Crystal, Space group, System, experimental value, Method, Theoretical band gap [eV]
Sc6O, P-31m, -, -, r2SCAN+rVV10, 0.00
TaGe2 (tantalum digermanide), No. 62, -, "TaGe2 (C40, P6222): band gap = 0 eV (a metal, no gap)", HSE06 hybrid DFT, 0.00
AgInGeSe4, No. 82, -, AgInGeSe4 (tetragonal): band gap = 1.58 eV, HSE06 hybrid DFT, 1.93
Sn2Cd3Hg3Se2Te6, No. 1, -, -, HSE06 hybrid DFT, 0.64
SrPdCu4, No. 187, -, -, HSE12s, 0.00
γ-GaSe, R3m, -, "band gap = 2.01 eV (295 K, photoluminescence peak)", r2SCAN+D3(BJ), 1.44
Ta5Ru, No. 65, -, -, PBEsol+DMFT, 0.00
V7Zn, I4/mmm, -, -, r2SCAN+SOC, 0.00
KYO2, No. 194, at 10 GPa, -, HSE06 hybrid DFT, 5.84
RbSc5Te8, No. 12, -2% uniaxial deformation along [100], -, r2SCAN meta-GGA, 0.59
Be5Fe, F-43m, +3% uniaxial strain along [001], -, TM, 0.00
Zr6AlGa2N3, C2/m, -, -, HISS+SOC, 0.00